Compound  Space group  System  Theory  Remark  Volume [A^3/atom]  experimental value
WMo<sub>5</sub>  P2/m  uniaxial strain ε = -1% along [100]  PET-OMat-S (machine-learned potential)  -  15.8  -
HfZr3Se8  C2/m  +2.4% uniaxial strain along [100]  GGA-PBEsol  -  25.2  -
ordered Cd<sub>0.5</sub>Hg<sub>0.5</sub>Se<sub>0.5</sub>Te<sub>0.5</sub>  P3m1  -  GGA-PBE  -  33.5  -
PbZnS<sub>2</sub>  R-3m  pressure: 4 GPa  PW91  -  20.2  -
AsB3O6  C2  -  r²SCAN  -  10.7  -
wurtzite InP  -  -  GFN1-xTB (tight binding)  -  26.7  InP (F-43m): volume 25.03 Å³/atom (diffraction)
ordered Cd<sub>0.25</sub>Zn<sub>0.75</sub>Te  P3m1  uniaxial strain ε = +1.5% along [0001]  GGA-PBE  -  31.2  -
Co<sub>2</sub>Ni<sub>3</sub>Si<sub>10</sub>  R-3m  -  MACE-MPA-0 (machine-learned potential)  -  13.2  -
chalcopyrite CdGeAs<sub>2</sub>  I-42d  ε<sub>biax</sub> = -0.75% in the (001) plane  r²SCAN  -  25.2  -
Pb<sub>2</sub>GeS<sub>3</sub>  P-3m1  ε<sub>biax</sub> = +2.4% in the (0001) plane  GGA-PBEsol  -  23.9  -
TaNb<sub>2</sub>P<sub>3</sub>  Imm2  -  GGA-PBEsol  -  15.5  -
CdHg2Se3  C222  -  DFT-LDA  -  27.9  -
AgCu<sub>2</sub>Sn  F-43m  -  GGA-PBE  -  16.4  -
TiVGe<sub>4</sub>  F222  ε<sub>biax</sub> = -1.6% in the (001) plane  GGA-PBEsol  -  14.5  -
ZrNbCN  R3m  -  GGA-PBEsol  -  11.5  -
Cd<sub>4</sub>HgZnTe<sub>6</sub>  Cm  pressure: 4 GPa  PET-MAD-S 1.6 (machine-learned potential)  -  31.3  -
LaNiAl2  Cmmm  -  SevenNet-l3i5 (machine-learned potential)  -  20.3  -
CrSi2-type TaGe<sub>2</sub>  -  -  PET-OMat-S (machine-learned potential)  -  16.5  volume 15.79 Å³/atom (diffraction)
Pb<sub>3</sub>HfTi<sub>2</sub>O<sub>9</sub>  Cmm2  -  PBE+U  -  13.6  -
TaNbW2O8  Cmm2  -2% biaxial strain in the (010) plane  r²SCAN  -  11.2  -
Zn<sub>2</sub>FeSi  Fm-3m  pressure: 12 GPa  DFT-LDA  doubtful  11.3  -
CrFe<sub>3</sub>  C2/m  -  MACE-MPA-0 (machine-learned potential)  -  11.4  -
RuFe3C4  R3  -  PET-OMAD-S (machine-learned potential)  -  8.5  -
ordered In<sub>0.5</sub>Ga<sub>0.5</sub>P<sub>0.5</sub>As<sub>0.5</sub>  P-4m2  -  PET-OMat-S (machine-learned potential)  -  25.1  -
Mg2WB6  P6/mmm  +1% biaxial strain in the (0001) plane  PET-OMat-S (machine-learned potential)  -  9.4  -
Ba<sub>2</sub>TiSnO<sub>6</sub>  Pmm2  ε<sub>biax</sub> = -0.5% in the (010) plane  GGA-PBE  -  14.0  -
TiN  P63/mmc  -  MACE-MPA-0 (machine-learned potential)  -  9.8  TiN (Fm-3m): volume 9.49 Å³/atom (diffraction)
MgSnGe<sub>2</sub>O<sub>4</sub>  I4mm  pressure: 1.5 GPa  rev-vdW-DF2  -  15.1  -
Ga<sub>2</sub>CO  P3m1  pressure: 7.5 GPa  PET-MAD-S 1.6 (machine-learned potential)  -  11.8  -
ordered ScIn<sub>0.5</sub>Ga<sub>0.5</sub>O<sub>3</sub>  P-3m1  -  DFT-LDA  -  11.7  -
hcp Rh  -  uniaxial strain ε = +1.6% along [11-20]  GGA-PBE  -  14.2  unstrained Rh (Fm-3m): volume 13.75 Å³/atom (diffraction)
ordered InP<sub>0.5</sub>As<sub>0.5</sub>  P-4m2  ε<sub>biax</sub> = +3% in the (001) plane  revPBE  -  29.2  -